Computed values

r2SCAN+U gives Ni2GaSbO6 in No. 146 a distance between the nearest gallium and oxygen atoms of 1.93 angstrom, a distance between the nearest antimony and oxygen atoms of 1.96 angstrom and a distance between the nearest nickel and oxygen atoms of 2.03 angstrom.
r2SCAN predicts that NaSiBO4 in No. 173 has a phonon frequency ω of the mode with the highest Raman intensity of 518 cm^-1, a percent area of the most intense Raman band of 19, an absolute Raman scattering efficiency of the strongest line of 12 ×10⁻⁹ per cm per sr, a Raman scattering efficiency dS/dΩ summed over all modes of 61 ×10⁻⁹ per cm per sr and an average high-frequency dielectric constant ε∞ of 2.53.
r2SCAN+rVV10 and r2SCAN gives MgCd2ZnTe4 in I-4 a max. longitudinal piezo coefficient e of 0.10 C m⁻², a maximum longitudinal piezoelectric strain coefficient of 2.2 pC/N, a largest piezoelectric shear constant d of 4.1 pC/N, a magnitude of dh of 0.0 pC/N, a maximum longitudinal piezoelectric voltage coefficient of 26.2 mV m/N and a maximum thickness-mode electromechanical coupling coefficient k_t² of 0.1 %.
HSE06 + SOC gives electrons as charge carriers in wurtzite AlAs in No. 186 a Seebeck coefficient α for a doping density of 1e+18/cm³ at 900 K of -724 uV/K, a Seebeck coefficient α for a doping density of 1e+19/cm³ at 900 K of -526 uV/K, a Seebeck coefficient α for a doping density of 1e+20/cm³ at 900 K of -329 uV/K and a Seebeck coefficient α for a doping density of 1e+21/cm³ at 900 K of -145 uV/K.
r2SCAN predicts that CoZr6Cl15 in Im-3m has an E_hull of 0.0 meV atom⁻¹, an energy of cohesion of 4.65 eV/atom and a ρ_calc of 3.49 g cm⁻³.
r2SCAN+rVV10 and r2SCAN predicts that 2H-SnS2 in No. 164 has a phonon frequency ω of the mode with the highest Raman intensity of 318 cm^-1, a percent area of the most intense Raman band of 99, an absolute Raman scattering efficiency of the strongest line of 6300 ×10⁻⁹ per cm per sr, a Raman scattering efficiency dS/dΩ summed over all modes of 6400 ×10⁻⁹ per cm per sr and an average high-frequency dielectric constant ε∞ of 6.72. Experiment gives it an electronic permittivity of 5.7 (along c).
r2SCAN + SOC gives MgTa2N4 in No. 63 (remark: The undoped crystal's own electrons and holes change the coefficient by 10 μV/K or more up to 10¹⁸ per cm³ at 900 K, and the second set's often at heavier doping and lower temperature too. Those values hang on the gap, and on giving electrons and holes the same relaxation time. r2SCAN usually makes a gap too narrow. HSE06 gives these bands a gap of 1.29 eV) an intrinsic σ/τ at 600 K of 0.0021 ×10¹⁸ per Ω m s and an intrinsic σ/τ at 900 K of 0.048 ×10¹⁸ per Ω m s.
r2SCAN predicts that CaAg2GaF8 in P2/m (remark: without LO-TO splitting) has a highest optical phonon frequency at Γ of 531 cm^-1.
r2SCAN gives TmMoO4Cl in C2/m an average frequency weighted by the Tm partial VDOS of 123 cm^-1, an average frequency weighted by the Mo partial VDOS of 306 cm^-1, an average frequency weighted by the O partial VDOS of 436 cm^-1 and an average frequency weighted by the Cl partial VDOS of 171 cm^-1.
r2SCAN gives Mg2GeO4 in Pnma a calculated direct band gap of 4.35 eV. Measurements on Mg2GeO4 (spinel, Fd-3m) find an optical gap of 5.1 eV (film, spectroscopic ellipsometry).
r2SCAN+rVV10 gives MgSe in P63/m a 298 K rms displacement ⟨u_c²⟩^(1/2) of magnesium atoms of 0.133 angstrom, a square root of the mean-square displacement (MSD) of Mg along an axis normal to c at 298 K of 0.143 angstrom, a 298 K rms displacement ⟨u_c²⟩^(1/2) of selenium atoms of 0.126 angstrom and a square root of the mean-square displacement (MSD) of Se along an axis normal to c at 298 K of 0.144 angstrom.
r2SCAN predicts that BeSiP2 in No. 122 has a temperature coefficient of the band gap at 300 K of -0.23 meV/K, a zero-point renormalisation (ZPR) of Eg of -76 meV, a total bandgap shift (zero-point + thermal) at 300 K of -115 meV, a ΔEg (0 K → 300 K) of -39 meV and an average high-frequency dielectric constant ε∞ of 8.70.
r2SCAN predicts that SrScAsH2 in Cmcm (at 300 K) has a third- to second-order force ratio F3/F2 in percent at classical thermal displacements of 19, a percentage of the inverse lifetime of heat-carrying phonons due to four-phonon collisions of 8 and a percentage contribution of tunneling to thermal conductivity of 1.
HSE06 + SOC predicts that holes in ordered Sr0.5Ca0.5O2 in No. 12 has a maximum S²σ/τ at 300 K of 22 ×10¹⁰ W/(m K² s), a maximum S²σ/τ at 600 K of 44 ×10¹⁰ W/(m K² s) and a maximum S²σ/τ at 900 K of 54 ×10¹⁰ W/(m K² s).
HSE06 predicts that MoTeSe in No. 160 has a high-frequency relative permittivity of 14.1, an optical index n of 3.76, a double refraction of 1.448, a reflectivity below the band gap of 0.336 and an electronic polarisability of 13.4 Å³ per formula unit.
r2SCAN predicts that CaZnGeO4 in No. 63 has a Ca a-axis RMS displacement at 298 K of 0.083 angstrom, a root mean square displacement (RMSD) of Ca along the crystallographic b axis at 298 K of 0.085 angstrom, a 298 K rms displacement ⟨u_c²⟩^(1/2) of calcium atoms of 0.075 angstrom, a Zn a-axis RMS displacement at 298 K of 0.111 angstrom, a root mean square displacement (RMSD) of Zn along the crystallographic b axis at 298 K of 0.081 angstrom and a 298 K rms displacement ⟨u_c²⟩^(1/2) of zinc atoms of 0.089 angstrom.
r2SCAN predicts that AgCrSnSe2S2 in No. 44 (remark: may be too low, without LO-TO splitting) has a maximum phonon frequency of 337 cm^-1.
r2SCAN predicts that forsterite (Mg2SiO4) in No. 62 (300 K) has a cutoff frequency for 50% of the phonon heat transport of 115 cm^-1 and a cutoff frequency for 90% of the phonon heat transport of 226 cm^-1.
HSE06 + SOC predicts that holes in RbCaAs in No. 129 has a Seebeck coefficient α for a doping density of 1e+18/cm³ at 900 K of 854 uV/K, a Seebeck coefficient α for a doping density of 1e+19/cm³ at 900 K of 656 uV/K, a Seebeck coefficient α for a doping density of 1e+20/cm³ at 900 K of 457 uV/K and a Seebeck coefficient α for a doping density of 1e+21/cm³ at 900 K of 258 uV/K.
HSE06 + SOC predicts that holes in Ba2CuO2F in R-3m (remark: The holes are so heavy that they may hop rather than move in bands, which the calculation assumes) has a Seebeck coefficient α for a doping density of 1e+18/cm³ at 600 K of 882 uV/K, a Seebeck coefficient α for a doping density of 1e+19/cm³ at 600 K of 683 uV/K, a Seebeck coefficient α for a doping density of 1e+20/cm³ at 600 K of 485 uV/K and a Seebeck coefficient α for a doping density of 1e+21/cm³ at 600 K of 285 uV/K.
r2SCAN gives TbAgSn in No. 186 a plasma frequency ωp of 1.9 eV, a ⟨v_F²⟩^(1/2) of 0.51 ×10⁶ m/s, an ω_log of 11 meV, a coupling-weighted RMS phonon energy of 13 meV, a product λ⟨ω²⟩ of electron-phonon coupling strength and mean-square phonon energy of 14 meV² and a phonon energy ħω where cumulative λ(ω) reaches λ/2 of 11 meV.
r2SCAN predicts that HgZn3O4 in Pmn21 (at 300 K) has a cutoff frequency for 50% of the phonon heat transport of 44 cm^-1 and a cutoff frequency for 90% of the phonon heat transport of 173 cm^-1.
HSE06 + SOC predicts that AuAlTe2 in No. 49 has an intrinsic a-axis conductivity per unit relaxation time (σa/τ) at T = 900 K of 0.00049 ×10¹⁸ per Ω m s, an undoped electrical conductivity over relaxation time along the b axis at 900 K of 0.00060 ×10¹⁸ per Ω m s and a ratio of c-axis electrical conductivity to relaxation time at 900 K without doping of 0.00095 ×10¹⁸ per Ω m s.
HSE06 + SOC gives holes in PtS in No. 84 a maximum S²σ/τ at 300 K of 36 ×10¹⁰ W/(m K² s), a maximum S²σ/τ at 600 K of 64 ×10¹⁰ W/(m K² s) and a maximum S²σ/τ at 900 K of 77 ×10¹⁰ W/(m K² s).